{"formula": "cubic calcium lead selenide Ca3PbSe4", "sg": "Pm-3m", "xc": "HSE06", "calculated smallest direct band-gap energy Eg,dir [eV]": 1.48}
{"formula": "hexagonal rubidium neodymium beryllium oxide RbNdBeO3", "sg": "P6_3/mmc", "xc": "the free ion's multiplets", "theoretical free-ion effective moment per f ion at 300 K [Bohr magnetons]": 3.7}
{"formula": "KB2H7", "sg": "C2", "xc": "PBE", "ΔEf [eV atom⁻¹]": -0.2}
{"formula": "monoclinic scandium thiophosphate", "sg": "C2/m", "xc": "r2SCAN+rVV10", "ΔEf [eV atom⁻¹]": -1.1}
{"formula": "monoclinic strontium iron selenide Sr4FeSe5", "sg": "C2/m", "xc": "r²SCAN", "maximum magnetic moment on an individual atom [Bohr magnetons]": 3.18, "saturation magnetic polarisation Js [T]": 0.00}
{"formula": "orthorhombic potassium ruthenium antimonide K2RuSb2", "sg": "Ibam", "xc": "HSE06", "calculated band-gap energy [eV]": 0.0}
{"formula": "tetragonal tantalum molybdenum nitride TaMoN", "sg": "P4/nmm", "xc": "r²SCAN", "mass density [g/cm³]": 13.06, "cohesive energy of the solid [eV atom⁻¹]": 7.01, "DOS at the Fermi level [per eV per atom]": 0.235}
{"formula": "hexagonal strontium lanthanum antimonide Sr2La3Sb3", "sg": "P6_3/mcm", "xc": "PBE", "mean atomic volume [Å^3/atom]": 34}
{"formula": "trigonal Fr2TeAt6", "sg": "P-3m1", "xc": "r2SCAN+rVV10", "total magnetic moment per atom [Bohr magnetons per atom]": 0.0}
{"formula": "tetragonal thallium lead lanthanum selenide TlPbLaSe6", "sg": "I422", "xc": "r²SCAN", "mean atomic volume [Å^3/atom]": 29}
{"formula": "LuInN2", "sg": "R-3m", "xc": "HSEsol", "calculated band-gap energy [eV]": 2.7}
{"formula": "trigonal lanthanum chromium technetium oxide La5Cr3Tc3O18", "sg": "P3", "xc": "r²SCAN", "mass density [g/cm³]": 6.66, "decomposition energy (negative if stable) [meV per atom]": 15, "cohesive energy of the solid [eV atom⁻¹]": 6.27}
{"formula": "KZn4P3", "sg": "R-3m", "xc": "r²SCAN", "mean atomic volume [Å^3/atom]": 20, "experiment": "volume = 20.19 Å³/atom (200 K, diffraction)"}
{"formula": "tetragonal ordered CuGa0.5Al0.5Te2", "sg": "I-4", "xc": "HSE06", "calculated band-gap energy [eV]": 1.6, "experiment": "CuGa0.5Al0.5Te2 (alloy, I-42d): band gap = 1.42 eV (nanostructure)"}
{"formula": "rhombohedral lithium rhenium nickel boride LiRe6Ni6B6", "sg": "R-3m", "case": "non-spin-polarized", "xc": "r²SCAN", "ΔEf [eV atom⁻¹]": 0.0}
{"formula": "orthorhombic potassium copper fluoride KCu2F6", "sg": "Ima2", "xc": "r²SCAN", "maximum magnetic moment on an individual atom [Bohr magnetons]": 0.98, "saturation magnetic polarisation Js [T]": 0.00, "magnitude of the spin polarization at the Fermi level [%]": 4, "magnetic energy difference ΔE = E_other − EFM (lowest-energy other order) [meV per magnetic atom]": -53}
{"formula": "monoclinic Ba2SiO3(CO3)", "sg": "P2_1", "xc": "HSE06", "calculated smallest direct band-gap energy Eg,dir [eV]": 6.78}
{"formula": "tetragonal lanthanum iron phosphide LaFe2P2", "sg": "I4/mmm", "xc": "r2SCAN+rVV10", "ΔEf [eV atom⁻¹]": -0.9}
{"formula": "NaTiCl4", "sg": "P21/c", "xc": "r2SCAN+rVV10", "mass density [g/cm³]": 2.55, "decomposition energy (negative if stable) [meV per atom]": 24, "cohesive energy of the solid [eV atom⁻¹]": 3.90}
{"formula": "PdBrCl", "sg": "P21/m", "xc": "HSE06", "calculated band-gap energy [eV]": 2.0}
{"formula": "rhombohedral chromium manganese gallium carbide CrMnGaC", "sg": "R3m", "xc": "PBE", "mass density [g/cm³]": 6.99, "decomposition energy (negative if stable) [meV per atom]": 20, "DOS at the Fermi level [per eV per atom]": 0.46}
{"formula": "orthorhombic Sr-Ni-Sn compound SrNi5Sn3", "sg": "Cmcm", "xc": "r²SCAN", "mass density [g/cm³]": 7.61, "cohesive energy of the solid [eV atom⁻¹]": 4.10, "DOS at the Fermi level [per eV per atom]": 0.56}
{"formula": "monoclinic Ba3Se4I2", "sg": "C2/c", "xc": "r2SCAN+rVV10", "ΔEf [eV atom⁻¹]": -1.8}
{"formula": "triclinic (ClO2F)2(Cl2)(ClF3)2", "sg": "P-1", "xc": "r²SCAN", "mean atomic volume [Å^3/atom]": 19}
{"formula": "tetragonal molybdenum iron germanide MoFeGe3", "sg": "P-4c2", "xc": "r²SCAN", "total magnetic moment per atom [Bohr magnetons per atom]": 0.4}
{"formula": "PtI8", "sg": "C2/m", "xc": "r2SCAN+D4", "mean atomic volume [Å^3/atom]": 42}
{"formula": "rhombohedral K-Pb compound K9Pb", "sg": "R-3", "xc": "r²SCAN", "maximum magnetic moment on an individual atom [Bohr magnetons]": 0.30, "saturation magnetic polarisation Js [T]": 0.02, "magnitude of the spin polarization at the Fermi level [%]": 1, "magnetic energy difference ΔE = E_other − EFM (lowest-energy other order) [meV per magnetic atom]": 66}
{"formula": "hexagonal lithium scandium bromide LiScBr2", "sg": "P6_3/mmc", "xc": "r²SCAN", "mass density [g/cm³]": 4.25, "decomposition energy (negative if stable) [meV per atom]": 246, "cohesive energy of the solid [eV atom⁻¹]": 3.37}
{"formula": "NiAsTe", "sg": "P213", "xc": "r2SCAN+rVV10", "mean atomic volume [Å^3/atom]": 19}
{"formula": "orthorhombic Mg-Ta-Nb compound MgTaNb", "sg": "Cmme", "xc": "r²SCAN", "calculated band-gap energy [eV]": 0.0}
{"formula": "orthorhombic calcium copper sulfide CaCu2S2", "sg": "Pnnm", "xc": "HSE06", "calculated band-gap energy [eV]": 1.6}
{"formula": "cubic nickel ditelluride", "sg": "Pa-3", "xc": "r²SCAN", "mass density [g/cm³]": 7.98, "experiment": "NiTe2 (melonite, P-3m1): density = 7.73 g/cm³ (calculated from X-ray cell)"}